First-principles data

With DFT (LDA), we obtain for PtTe2 in P-3m1 a mean atomic volume of 23.4 Å³ per atom. Experiment gives it a volume of 24.43 Å³/atom (diffraction).
Calculations on monoclinic zirconium(IV) oxide in P2₁/c with rigid-ion Morse (force field) yield a mean atomic volume of 11.8 Å³ per atom. In experiments on it, the volume is 11.88 Å³/atom (diffraction).